First-principles data

We ran r²SCAN+rVV10 on Zr2CoGe2 [C2/m] and found that its electronic density of states near the Fermi level (within about 0.2 eV) is 0.607 states/eV per atom. When Mg2SiO4 (Pnma) is measured, the volume is 10.37 Å³/atom (295 K, diffraction). When dimagnesium silicate [P-3m1, #164] is calculated with PBEsol, the V/N is 10 Å3/atom. When a (100) slab of VZnGa<sub>2</sub> [I-4m2, #119] (slab thickness = 5.4 Å) is calculated with LDA, the E<sub>vac</sub> − E<sub>F</sub> is 4.3 eV. When a (100) slab of calcium fluorotitanate [C2/m, #12] (slab thickness = 8.2 Å) is calculated with HSE06, the surface energy σ is 0.3 J/m². We ran vdW-DF-C09 on a neutral vacant Se site (site 2 of 2) in FeCo<sub>2</sub>NiSe<sub>6</sub> [R3, #146] (cell size N<sub>atoms</sub> = 30) and found that its electronic density of states near the Fermi level (within about 0.4 eV) is 0.866 states/eV per atom, its spin polarisation near the Fermi level is -17.69 %, its total magnetization of the cell is 5.866 μB and its largest local magnetic moment (spin contribution) is 2.177 μB. We ran r²SCAN+SOC on the (100) surface of Ba2SrAg [Pnma] (4.2 Å film) and found that its E<sub>vac</sub> − E<sub>F</sub> is 2.3 eV. We ran r2SCAN on a (010) slab of Zr<sub>2</sub>CoS<sub>4</sub> [Cm, #8] (slab thickness = 7.2 Å) and found that its surface energy σ is 0.8 J/m². When an isolated sheet of NbTeSeI<sub>2</sub> [C2/m, #12] (1L) is calculated with HSEsol, the calculated minimum direct energy gap is 1.973 eV.